Calculated properties

According to DFT (LDA), VSeTe [P-6m2] has a magnetic moment per atom of 0.23 μB per atom. At the DFT (PBEsol) level, hexagonal FeTe [P63/mmc] (ε_[0001] = -1%, uniaxial) shows a magnetic moment per atom of 0.75 μB per atom. At the DFT (PBEsol) level, GdYO3 [P3m1] (ε_[1-100] = -2%, uniaxial) shows a magnetic moment per atom of 1.40 μB per atom. According to DFT (PBE), NiRu2CoSi4 [Pm] has a magnetic moment per atom of 0.04 μB per atom. According to r²SCAN+rVV10, TiBiO3 [P4mm] has a magnetic moment per atom of 0.15 μB per atom. According to DFT (r2SCAN), fcc Ni has a magnetic moment per atom of 0.70 μB per atom. In the lab, it shows a saturation moment per atom of 0.605 μB (absolute saturation). According to DFT (PBE), Ni5Pt6Mn [P4/mmm] has a magnetic moment per atom of 0.78 μB per atom. According to PBE+U, EuPt6B4 [P-3m1] has a magnetic moment per atom of 0.63 μB per atom. According to DFT (PBE), Cr2SiO4 [Fddd] (ε_[001] = +1.5%, uniaxial) has a magnetic moment per atom of 0.00 μB per atom. At the DFT (r2SCAN) level, Cu3Au-type Ni3Pt shows a magnetic moment per atom of 0.71 μB per atom. In the lab, it shows a saturation moment per atom of 0.38 μB (Cu3Au type (L1_2), ordered, annealed, ordered; extrapolated to 0 K). At the DFT (PBEsol) level, Ni3Pd [R-3m] shows a magnetic moment per atom of 0.57 μB per atom. Experiment gives Ni0.75Pd0.25 (alloy, Fm-3m) a saturation moment per atom of 0.59 μB. According to DFT (PBE), ZrTiCr2Fe2 [Amm2] (-1% biaxial strain in the (010) plane) has a magnetic moment per atom of 0.30 μB per atom.